As measured, U3O7 (γ) has a density of 11.36 g/cm³. orthorhombic U$_{3}$O$_{7}$ (triuranium heptoxide) (Immm) was studied in r2SCAN, where its mass per unit volume equals 11.66 g/cm^3, its formation energy ΔE$_{cp}$ relative to the most competing phases equals 174 meV atom⁻¹, its atomisation energy per atom equals 7.02 eV/atom and its D(E$_{F}$) equals 0.37 per eV per atom.
Within r2SCAN, orthorhombic Ba$_{3}$Fe$_{8}$Ge$_{3}$As$_{5}$ (Amm2) is found to have a magnetic moment of 0.00 μ_B/atom.
tetragonal double perovskite barium holmium tantalate was studied in HSE06 (remark: 4f levels left out), where its theoretical smallest direct band-gap energy E$_{g}$,dir equals 5.20 eV.
Ba2Co2O5 (P21/c) was studied in r2SCAN+U, where its V/N equals 15.8 Å³ per atom.
Within PBE, orthorhombic Bi$_{2}$SnO$_{2}$F$_{4}$ (Cmcm) is found to have a theoretical smallest direct band-gap energy E$_{g}$,dir of 2.94 eV.
monoclinic La$_{2}$O$_{2}$(CO$_{3}$) (lanthanum dioxycarbonate) (C2) was studied in r2SCAN+rVV10, where its V/N equals 14.1 Å³ per atom.
Within r2SCAN, monoclinic Si$_{2}$B$_{2}$O$_{7}$ (C2) (NM calculation) is found to have a V/N of 11.2 Å³ per atom.
orthorhombic Pr$_{2}$Co$_{2}$Al (Immm) was studied in PBE, where its bulk modulus equals 80 GPa.
Within r2SCAN, AlB2-type gadolinium diboride is found to have a shear elastic modulus of 121.5 GPa and an E of 287 GPa.
As measured, Zr2TlN (P63/mmc) has a density of 9.6 g/cm³ (M2AX (211 MAX phase), theoretical density from lattice parameters). hexagonal Zr₂TlN (P6₃/mmc, no. 194) was studied in r2SCAN, where its mass per unit volume equals 9.40 g/cm^3, its formation energy ΔE$_{cp}$ relative to the most competing phases equals -27 meV atom⁻¹, its atomisation energy per atom equals 5.68 eV/atom and its D(E$_{F}$) equals 0.44 per eV per atom.
rhombohedral Cu$_{3}$Cd(OH)$_{6}$Cl$_{2}$ (R-3m) was studied in r2SCAN+rVV10, where its theoretical smallest direct band-gap energy E$_{g}$,dir equals 1.56 eV.
orthorhombic ScZnAl (Imma) was studied in r2SCAN, where its V/N equals 17.2 Å³ per atom.
Within PBEsol, trigonal LiCo$_{2}$H$_{2}$ (P-3m1) is found to have a heat of formation of -0.13 eV/atom.
Experimentally, TaIrSi (Pnma) has a volume of 14.64 Å³/atom (diffraction). Within RPBE, TaIrSi (F-43m) (compare: structure) is found to have a V$_{0}$ (RPBE) of 17.77 Å³ per atom and an energy of formation E$_{f}$ at the RPBE level of -0.729 eV/atom.
olivine-type Mg$_{2}$SiSe$_{4}$ (NM calculation) was studied in HSEsol, where its theoretical smallest direct band-gap energy E$_{g}$,dir equals 3.01 eV and its mass per unit volume equals 4.07 g/cm^3.
gamma-trititanium pentoxide was studied in r2SCAN+U, where its magnetic moment equals 0.25 μ_B/atom.
Within r2SCAN+rVV10, rhombohedral La$_{2}$TeI$_{2}$ (R-3m) is found to have a V/N of 38.2 Å³ per atom.
rhombohedral K$_{2}$LiNi$_{3}$O$_{8}$ (R-3m) was studied in r2SCAN+U, where its maximum on-site magnetic moment equals 0.16 μ_B, its saturation magnetic polarisation J$_{s}$ equals 0.07 T, its spin polarization ratio at the Fermi energy (absolute value) equals 100 % and its min(E$_{non}$-FM) − E$_{FM}$ equals 16 meV per magnetic atom.
tetragonal Ag$_{2}$ZnGeSe$_{4}$ (I-4) was studied in r2SCAN+rVV10, where its magnetic moment equals 0.00 μ_B/atom.
Within r2SCAN+U, CoCrF5 (C2/c) is found to have a maximum on-site magnetic moment of 2.60 μ_B, a saturation magnetic polarisation J$_{s}$ of 0.00 T and a min(E$_{non}$-FM) − E$_{FM}$ of -9 meV per magnetic atom.
monoclinic BiCo$_{2}$F$_{9}$ (C2) was studied in r2SCAN+U, where its V/N equals 13.7 Å³ per atom.
Within r2SCAN+rVV10, demicheleite-(I) (bismuth sulfide iodide) (Pnma) is found to have a theoretical band gap volume deformation potential of 1.06 eV, a hydrostatic pressure coefficient of E$_{g}$ of -50.6 meV per GPa and a theoretical dE_g^dir/d ln V of 1.02 eV.
Within r2SCAN+rVV10, cubic NaAcTe$_{2}$ (Fm-3m) is found to have a bulk modulus of 44 GPa.
triclinic CaCu(CO$_{3}$)$_{2}$ (P-1) was studied in r2SCAN, where its V/N equals 10.8 Å³ per atom.
Within r2SCAN, cubic Mg$_{3}$NiO$_{4}$ (Pm-3m) is found to have a magnetic moment of 0.00 μ_B/atom.
orthorhombic Rb$_{2}$TeS$_{2}$ (Imm2) was studied in r2SCAN+rVV10, where its magnetic moment equals 0.00 μ_B/atom.
Within r2SCAN, tetragonal VCrReMn (P4/nmm) is found to have a mass per unit volume of 10.64 g/cm^3, an atomisation energy per atom of 4.85 eV/atom and a D(E$_{F}$) of 0.698 per eV per atom.
rhombohedral NiHfF$_{6}$ (R-3) was studied in r2SCAN+U, where its shear elastic modulus equals 27 GPa and its E equals 51 GPa.
vacancy-ordered double perovskite cesium hexabromoplatinate (Fm-3m) was studied in an optimally tuned hybrid (PBE-based), where its tuned percentage of short-range HF exchange equals 38.6 % and its Wannier spread Ω of the orbital used for tuning equals 3.63 Å².
rhombohedral LiLa$_{2}$FeO$_{6}$ (R-3) was studied in r2SCAN, where its heat of formation equals -2.78 eV/atom.
Within r2SCAN, Rb6K3Rh2O9 (P1) is found to have a mass per unit volume of 3.99 g/cm^3, a formation energy ΔE$_{cp}$ relative to the most competing phases of 66 meV atom⁻¹, an atomisation energy per atom of 3.38 eV/atom and a D(E$_{F}$) of 0.26 per eV per atom.
cubic Rb$_{3}$Mn$_{4}$F$_{12}$ (Im-3m) was studied in r2SCAN, where its magnetic moment equals 1.00 μ_B/atom.